Q: What does revPBE give for TaNbTe8 (P422, no. 89)?
A: The computed band gap is 0.00 eV.

Q: What does HSE06 give for FeTeO4 (Cmmm, no. 65) (remark: not the ground state)?
A: The computed band gap is 0.00 eV.

Task: estimate the PBE result for YLuO3 (R32, no. 155) (-2% isotropic strain within the (11-20) plane).
Answer: computed band gap 4.19 eV

Q: What does HSE06@PBE give for WMo3S8 (Pmm2, no. 25)?
A: The computed band gap is 1.37 eV.

Task: estimate the PW91 result for Hf2N (P4_2/mnm, no. 136) (+2.4% isotropic strain within the (110) plane).
Answer: computed band gap 0.00 eV

Task: estimate the PBEsol result for Cs2Sn2Cl3I3 (P-4m2).
Answer: computed band gap 0.62 eV

Task: estimate the LDA result for Fe3CoNi8 (Pmmm, no. 47) (-2.25% isotropic strain within the (100) plane).
Answer: computed band gap 0.00 eV

Task: estimate the rVV10 result for NbSnS4 (P2/m, no. 10).
Answer: computed band gap 0.00 eV

Q: What does PBEsol give for monoclinic LaTaO4 (uniaxial strain ε = +0.75% along [100])?
A: The computed band gap is 3.42 eV.

Task: estimate the GW (G0W0 from PBE) result for rutile HfO2 (P42/mnm).
Answer: computed band gap 5.70 eV
In experiments on HfO2 (phase not stated), the band gap is 5.8 eV (approximate value).

Task: estimate the HSE06@PBE result for SnSi2O6 (C2, no. 5).
Answer: computed band gap 5.35 eV

Task: estimate the HSE06@PBE result for AlB2As3 (Cmcm, no. 63).
Answer: computed band gap 0.75 eV

Q: What does PBEsol give for CaBe3O4 (P-62c, no. 190)?
A: The computed band gap is 3.81 eV.

Task: estimate the GW (G0W0 from PBE) result for Pb2SnTiO6 (P4mm, no. 99).
Answer: computed band gap 3.49 eV

Q: What does PBE+D3(BJ) give for In2AlAs2Sb (P3m1, no. 156)?
A: The computed band gap is 0.00 eV.

Q: What does PBE give for hexagonal LiO (uniaxial strain ε = +0.8% along [11-20])?
A: The computed band gap is 2.04 eV.
Measurements on unstrained LiO (P63/mmc) find an optical gap of 3.0 eV (powder, 295 K, UV/Vis diffuse reflectance).